formula; symmetry; system; theory; remark; result; experiment
Y2IrIn; P4/mmm; (110) surface, 4.9 Å film; hybrid DFT (HSE06); -; electron work function 3.32 eV; -
(100)-oriented tetragonal ordered SrS₀.₂Se₀.₈ surface; I4/mmm, #139; t_film = 4.4 Å; DFT (PBEsol); -; VBM depth below vacuum 4.57 eV; -
monoclinic Cd₂Zn₈Se₇STe₂; C2, #5; -; Stillinger-Weber (force field); -; K0 68 GPa; -
β-MgMoO4; C2/m; P substituting for Mg (site 1 of 2), 25% P; DFT (r2SCAN); doubtful; calculated width of the largest electronic gap close to EF 1.801 eV; undoped MgMoO4 (C2/m): band gap = 4.97 eV (single crystal, optical absorption edge)
elpasolite Cs₂NaUCl₆; -; -; DFT (r2SCAN); -; formation energy per atom -2.28 eV/atom; formation enthalpy = -2200 kJ/mol, or -2.28 eV/atom (298.15 K, solution calorimetry)
Y4HfC5; I4/m; -; DFT (PBEsol); -; formation energy per atom -0.21 eV/atom; -
orthorhombic TaNbWAl₉; Fmm2, #42; neutral W_{Al} (next to 8 Al, 2 Nb and 2 Ta), supercell of 36 atoms; rev-vdW-DF2; -; average DOS within approximately ±0.4 eV of the Fermi level 0.365 states/eV per atom; -
tetragonal lutetium(III) phosphate; P4/nbm, #125; -; DFT (r2SCAN); -; "stiffness matrix element C44 126.2 GPa; ν_VRH 0.273; longitudinal sound speed in the polycrystalline material 6.496 km/s; polycrystalline shear wave velocity 3.631 km/s; Debye temperature ΘD from the average sound velocity 550.6 K"; LuPO4 (I41/amd): Poisson's ratio = 0.31 (Hill average of elastic constants measured by Brillouin scattering), longitudinal speed of sound = 6.4 km/s (as a Hill average, from the elastic constants), transverse speed of sound = 3.351 km/s (single crystal, Hill average of earlier measured single-crystal elastic constants), Debye temperature = 495 K (as a Hill average, from the elastic constants)
monoclinic BaAl₄O₇; C2/c, #15; Zn_{Al} (site 2 of 2), sublattice concentration 1/8; hybrid DFT (HSE06); doubtful: it includes the strain energy of another functional's geometry; substitution energy E_sub 7.01 eV; -
(100)-oriented tetragonal Fe₂PtNi surface; I4̄m2, #119; t_film = 7.3 Å; HSEsol; -; electron work function 4.42 eV; -
Sc2PtSn; P21/m; (010) surface, 6.6 Å film; r2SCAN+SOC; -; average DOS within approximately ±0.2 eV of the Fermi level 0.506 states/eV per atom; -
Na2YScSe4; P2/m; S substituting for Se (next to 3 Na, 2 Sc and 1 Y), 12.5% S; HISS; -; "calculated width of the largest electronic gap close to EF 2.869 eV; calculated energy gap between occupied and unoccupied states 2.869 eV"; -